DFT results

| formula | space group | case | theory | result | experimental value |
|---|---|---|---|---|---|
| CdAs2PbO6 | R3 | - | r²SCAN | density 5.561 g/cm³; mean distance to the nearest neighbour 1.870 Å; lattice constant a 5.908 Å; lattice constant c 16.76 Å; mean distance from the As site to its 3 nearest neighbours 1.797 Å | - |
| CoRhAg₂Te₈ | C2/m | - | r²SCAN | density 7.293 g/cm³; mean distance to the nearest neighbour 2.625 Å; lattice constant a 10.59 Å; lattice constant b 8.058 Å; lattice constant c 9.050 Å; β of the conventional cell 124.5 ° | - |
| Cu2InGaO4 | P2/m | - | r²SCAN | density 6.325 g/cm³; mean distance to the nearest neighbour 1.900 Å; lattice constant a 5.469 Å; lattice constant b 3.136 Å; lattice constant c 6.043 Å; β of the conventional cell 107.9 ° | - |
| GaAl3N4 | P-43m | +0.75% biaxial strain in the (001) plane | r²SCAN | density 4.000 g/cm³; mean distance to the nearest neighbour 1.903 Å; shortest distance from Al to its first shell of neighbours 1.895 Å; longest distance from Al to its first shell of neighbours 1.895 Å; strain normal to the (001) plane -0.811 % | - |
| WGe2 | I4/mmm | - | r²SCAN | density 12.10 g/cm³; mean distance to the nearest neighbour 2.667 Å; mean distance from Ge to its 10 nearest neighbours 2.723 Å | density = 12.1 g/cm³ (MoSi2 type, X-ray density, Ge-rich limit of homogeneity range, X-ray powder diffraction) |
| MnPtCoNi5 | P4/mmm | - | r²SCAN | density 10.78 g/cm³; mean distance to the nearest neighbour 2.529 Å; lattice constant a 3.578 Å; lattice constant c 7.248 Å; mean distance from the Mn site to its 12 nearest neighbours 2.530 Å | - |
| FeMo₂Mn | F4̄3m | - | r²SCAN | density 9.133 g/cm³; mean distance to the nearest neighbour 2.615 Å; lattice constant a 6.038 Å; mean distance from the Fe site to its 8 nearest neighbours 2.615 Å | - |
| KHTe | P21/m | - | GGA-PBEsol | density 3.155 g/cm³; mean distance to the nearest neighbour 2.129 Å; lattice constant a 4.755 Å; lattice constant b 5.359 Å; lattice constant c 7.174 Å; β of the conventional cell 105.1 ° | - |
| NbSi₅Mo₂Ru₄ | I4/mmm | - | r²SCAN | density 8.552 g/cm³; mean distance to the nearest neighbour 2.577 Å; lattice constant a 4.215 Å; lattice constant c 18.14 Å; mean distance from the Nb site to its 8 nearest neighbours 2.619 Å | - |
| Al₃P₂As | P6₃mc | - | r²SCAN | density 2.829 g/cm³; mean distance to the nearest neighbour 2.389 Å; lattice constant a 3.912 Å; lattice constant c 19.30 Å; mean distance from the Al site to its 4 nearest neighbours 2.401 Å | - |
| Hf₂SnSe₄Te₂ | P3m1 | - | r2SCAN+D3(BJ) | density 6.991 g/cm³; mean distance to the nearest neighbour 2.735 Å; lattice constant a 3.851 Å; lattice constant c 19.36 Å; mean distance from the Sn site to its 6 nearest neighbours 2.805 Å | - |
| KNaO | Cmce | - | HSE06 | density 2.179 g/cm³; mean distance to the nearest neighbour 2.361 Å; lattice constant a 8.751 Å; lattice constant b 6.667 Å; lattice constant c 8.162 Å; mean distance from the Na site to its 3 nearest neighbours 2.261 Å | - |
| TlInPbBr2I2 | Cm | - | HSE06 | density 5.493 g/cm³; mean distance to the nearest neighbour 3.190 Å; lattice constant a 16.74 Å; lattice constant b 4.482 Å; lattice constant c 8.245 Å; β of the conventional cell 113.3 ° | - |
| Ti₄N₃O | Cmmm | - | r²SCAN | density 5.403 g/cm³; mean distance to the nearest neighbour 2.078 Å; lattice constant a 6.001 Å; lattice constant b 8.510 Å; lattice constant c 3.003 Å; mean distance from the Ti site to its 6 nearest neighbours 2.126 Å | - |
| CsTlY2Se4 | P-6m2 | - | r²SCAN | density 5.597 g/cm³; mean distance to the nearest neighbour 3.031 Å; lattice constant a 4.203 Å; lattice constant c 16.12 Å; mean distance from the Tl site to its 6 nearest neighbours 3.338 Å | - |
| AlNbO4 | Cmmm | - | r²SCAN | density 4.932 g/cm³; mean distance to the nearest neighbour 1.939 Å; lattice constant a 6.380 Å; lattice constant b 6.499 Å; lattice constant c 2.986 Å; mean distance from the Al site to its 6 nearest neighbours 1.933 Å | - |
| TiSi2C3 | P3m1 | - | r²SCAN | density 3.450 g/cm³; mean distance to the nearest neighbour 1.912 Å; lattice constant a 3.146 Å; lattice constant c 7.865 Å; mean distance from the Ti site to its 4 nearest neighbours 2.009 Å | - |
| Ta₃NbNi₂ | Amm2 | - | r²SCAN | density 13.55 g/cm³; mean distance to the nearest neighbour 2.606 Å; lattice constant a 3.596 Å; lattice constant b 4.206 Å; lattice constant c 12.21 Å; mean distance from Ta to its 12 nearest neighbours 2.839 Å | - |
| BaAgCuSi | R3m | - | r²SCAN | density 6.017 g/cm³; mean distance to the nearest neighbour 2.723 Å; lattice constant a 4.337 Å; lattice constant c 17.12 Å; mean distance from the Ag site to its 6 nearest neighbours 2.632 Å | - |
| BaAgBi | P6₃/mmc | - | r²SCAN | density 7.502 g/cm³; mean distance to the nearest neighbour 3.153 Å; lattice constant a 4.982 Å; lattice constant c 9.356 Å; mean distance from the Ba site to its 9 nearest neighbours 3.707 Å | a = 4.953, c = 9.146 Å |
| Cu₂Si | Cmcm | - | r²SCAN | density 7.215 g/cm³; mean distance to the nearest neighbour 2.486 Å; lattice constant a 7.486 Å; lattice constant b 4.337 Å; lattice constant c 4.400 Å; shortest distance from Cu to another atom 2.485 Å | - |
| In4Ga3N3As4 | R3m | - | r²SCAN | density 5.908 g/cm³; mean distance to the nearest neighbour 2.263 Å; lattice constant a 3.839 Å; lattice constant c 66.72 Å; mean distance from the N site to its 4 nearest neighbours 2.232 Å | - |
| HfWGeSi₃ | P4mm | - | r²SCAN | density 9.564 g/cm³; mean distance to the nearest neighbour 2.651 Å; lattice constant a 3.268 Å; lattice constant c 8.442 Å; mean distance from the Hf site to its 10 nearest neighbours 2.816 Å | - |
| Pd₂PtAl | P4/mmm | - | r²SCAN | density 12.42 g/cm³; mean distance to the nearest neighbour 2.631 Å; lattice constant a 2.849 Å; lattice constant c 7.163 Å; mean distance from the Pt site to its 12 nearest neighbours 2.842 Å | - |
| TaRh2Ga | I4/mmm | - | r²SCAN | density 12.92 g/cm³; mean distance to the nearest neighbour 2.711 Å; lattice constant a 4.005 Å; lattice constant c 7.312 Å; mean distance from the Ta site to its 12 nearest neighbours 2.752 Å | - |
| Pb₄CdSnS₆ | P3̄m1 | - | HSE06 | density 6.903 g/cm³; mean distance to the nearest neighbour 2.907 Å; lattice constant a 4.141 Å; lattice constant c 20.29 Å; mean distance from the S site to its 6 nearest neighbours 2.930 Å | - |
| Hf₂As₃S | P4mm | - | r²SCAN | density 9.185 g/cm³; mean distance to the nearest neighbour 2.727 Å; lattice constant a 3.751 Å; lattice constant c 7.888 Å; mean distance from the Hf site to its 9 nearest neighbours 2.809 Å | - |
| Ti2Pb | Cmcm | - | r²SCAN | density 8.840 g/cm³; mean distance to the nearest neighbour 2.798 Å; mean distance from Pb to its 11 nearest neighbours 2.975 Å | - |
| CaTiPt2In | I-4m2 | - | r²SCAN | density 9.491 g/cm³; mean distance to the nearest neighbour 2.748 Å; lattice constant a 4.199 Å; lattice constant c 11.77 Å; mean distance from the In site to its 4 nearest neighbours 2.672 Å | - |
| antiperovskite La₃AlC | - | - | r²SCAN | density 5.323 g/cm³; mean distance to the nearest neighbour 2.826 Å; lattice constant a 5.219 Å; mean distance from the La site to its 2 nearest neighbours 2.610 Å | - |
| Cs₃YNb₂O₈ | P3̄m1 | - | r²SCAN | density 4.623 g/cm³; mean distance to the nearest neighbour 2.130 Å; lattice constant a 6.303 Å; lattice constant c 8.366 Å; mean distance from Cs to its nearest neighbour 3.040 Å | - |
| MgB₂SiO₆ | R3̄ | - | r²SCAN | density 3.455 g/cm³; mean distance to the nearest neighbour 1.493 Å; lattice constant a 4.487 Å; lattice constant c 14.06 Å; mean distance from the Mg site to its 6 nearest neighbours 2.116 Å | - |